crystal; symmetry; system; method; mean atomic volume [Å3/atom]; lab value
Mg8Cu2AlZn; P422; +0.5% uniaxial strain along [001]; DFT-r2SCAN; 19; -
Ca2 F2 Li2 Se1 Te1; #99; -; vdW-DF3-opt2; 18; -
Au2 In1 Pt1; #139; -; SG4; 17; -
1T-palladium ditelluride; -; -1.5% uniaxial strain along [0001]; TM; 24; unstrained PdTe2 (P-3m1): volume = 23.90 Å³/atom (113 K, diffraction)
Cd1 Mg1 Se2; #11; -; DFT-PBEsol; 24; -
beryllia; #176; -; GAM; 9; BeO (P63mc): volume = 6.90 Å³/atom (diffraction)
B4 Hf3 Zr1; #8; -; MACE-MPA-0 (machine-learned potential); 13; -
BaRh2Cd; R-3m; -; DFT-PBEsol; 25; -
Cu3Au-type MnPt3; -; -; MACE-MPA-0 (machine-learned potential); 15; volume = 14.80 Å³/atom (diffraction)
Mn1 Pd5; #65; -; DFT-HSE06; 15; -
Y5AlN6; Cmmm; -; PET-OMat-S (machine-learned potential); 14; -
Br3 Cl3 Na2 Te1; #8; -; MACE-MPA-0 (machine-learned potential); 33; -